Calculated properties

hybrid DFT (HSE06) predicts that ordered Cd₀.₆Hg₀.₄S [R3m] has a calculated VBM–CBM gap of 1.14 eV.
hybrid DFT (HSE06) gives PtFe₂Pd [P4/mmm] a calculated VBM–CBM gap of 0.00 eV.
DD-r2SCANH gives delafossite AgGaO₂ [R3̄m] ((0001) in-plane biaxial strain of -2%) a calculated VBM–CBM gap of 2.29 eV. When unstrained AgGaO2 (3-layer polytype, R-3m) is measured, the band gap is 2.5 eV (powder, diffuse reflectance).
DFT-LDA gives Ba₃As₂ [P3̄m1] a calculated VBM–CBM gap of 0.00 eV.
BEEF-vdW gives SrPtSeO₆ [P312] (in the SrPtWO₆ lattice) a calculated VBM–CBM gap of 1.58 eV.
DFT (r2SCAN) predicts that TiTaCoAl₅ [P4/mmm] (remark: not the ground state) has a calculated VBM–CBM gap of 0.00 eV.
evGW0@r2SCAN gives KNaMgTe2 [I-4m2] a calculated VBM–CBM gap of 3.21 eV.
HSE06+D3 gives C₂H₆Zn [P2₁/c] (at p = 1 GPa) a calculated VBM–CBM gap of 5.48 eV.
DFT (r2SCAN) gives TiNb [Cmmm] a calculated VBM–CBM gap of 0.00 eV.
ωB97X predicts that Na₂CuAg₃Cl₆ [C2] ((100) in-plane biaxial strain of -1.2%) has a calculated VBM–CBM gap of 7.44 eV.
hybrid DFT (HSE06) predicts that Mn3Si [Fm-3m] has a calculated VBM–CBM gap of 0.00 eV. Experiment gives it a band gap of 0 eV (a metal, no gap).
hybrid DFT (HSE06) gives BeCd₃Te₂Se₂ [Cmm2] a calculated VBM–CBM gap of 1.74 eV.
hybrid DFT (HSE06) gives ordered Sc₀.₅In₀.₅N [C2/m] a calculated VBM–CBM gap of 2.57 eV.
SG4 predicts that Zn4S3Se [P-4m2] has a calculated VBM–CBM gap of 1.75 eV.
DFT (r2SCAN) gives Nb₄B₂SnTe [P6̄m2] (+2.4% axial strain along [112̄0] at fixed cross-section) a calculated VBM–CBM gap of 0.00 eV.
DFT (PBEsol) predicts that Ca2TeH2 [I4/mmm] has a calculated VBM–CBM gap of 1.12 eV.